crystal  space group  system  functional  remark  volume [Å³/atom]  measured
monoclinic In6P4SbAs  Cm, no. 8  -  PET-OMAD-S+D3(BJ) (machine-learned potential)  -  26.4  -
rhombohedral PbBi2TiO6  R3, no. 146  +1% (0001) biaxial strain  GGA-PBEsol  -  14.9  -
tetragonal Ba2CeMoO6  P4/mmm, no. 123  -  GGA-PBEsol  -  15.3  -
tetragonal HfZrTi2O8  I-4, no. 82  -  GGA-PBEsol  -  10.5  -
cubic stannous oxide  F-43m, no. 216  -  rVV10  -  20.7  SnO (P4/nmm): volume = 18.13 Å³/atom (296 K, diffraction)
sibirskite (CaHBO3)  -  -  MACE-MPA-0 (machine-learned potential)  -  11.0  volume = 10.61 Å³/atom (diffraction)
hexagonal Cu2SnBi  P-6m2, no. 187  -  GGA-PBEsol  -  19.7  -
tetragonal Sr3Ti2ZrO9  P4/mmm, no. 123  -  SevenNet-l3i5 (machine-learned potential)  -  13.2  -
rhombohedral In4AlP5  R3m, no. 160  ε_[0001] = -1%, uniaxial  PET-OMat-S+D3(BJ) (machine-learned potential)  -  24.3  -
monoclinic In4AlGa3P6As2  Pm, no. 6  -1.6% (001) biaxial strain  GFN1-xTB (tight binding)  -  23.8  -
monoclinic Ge3Si13  Cm, no. 8  ε_[100] = +2%, uniaxial  SevenNet-0 (machine-learned potential)  -  21.1  -
monoclinic Co8Si3Ge  Pm, no. 6  ε_[010] = -1%, uniaxial  MACE-MPA-0 (machine-learned potential)  -  10.8  -
CuGaO2  Pna21  -1.5% biaxial strain in the (100) plane  PET-OMat-S (machine-learned potential)  -  12.2  unstrained CuGaO2 (Pna21): volume = 11.90 Å³/atom (293 K, diffraction)
ZrNbN2  P-6m2  -  GGA-PBEsol  -  11.2  -
trigonal titanium monocarbide  P3m1, no. 156  -  GFN1-xTB (tight binding)  doubtful: it relaxed to a cell whose proportions differ from the given one's by over 8%  12.8  TiC (Fm-3m): volume = 10.13 Å³/atom (diffraction)
tetragonal beryllia  P42/mnm, no. 136  -1% (001) biaxial strain  r²SCAN  -  7.0  unstrained BeO (P42/mnm): volume = 6.97 Å³/atom (diffraction)
trigonal PbSiC2  P3m1, no. 156  -  r²SCAN  -  14.1  -
rock-salt aluminum nitride  -  -  r²SCAN  -  8.2  AlN (P63mc): volume = 10.43 Å³/atom (diffraction)
monoclinic Ti2TaNbO8  Pm, no. 6  +1.6% (100) biaxial strain  GGA-PBEsol  -  11.2  -
trigonal TaSiCSn  P3m1, no. 156  at 10 GPa  WC  -  15.6  -
D019 Zr3Al  -  -  GGA-PBEsol  -  20.4  Zr3Al (Pm-3m): volume = 21.18 Å³/atom (diffraction)
monoclinic Pd2Ni6Ge7Si  Pm, no. 6  -1% (001) biaxial strain  r²SCAN  -  13.7  -
monoclinic MoTa2VO8  Cm, no. 8  -0.5% (001) biaxial strain  PET-OMat-S (machine-learned potential)  -  13.8  -
rock-salt indium(III) nitride  Fm-3m, no. 225  -  GGA-PBEsol  -  12.6  InN (P63mc): volume = 15.39 Å³/atom (diffraction)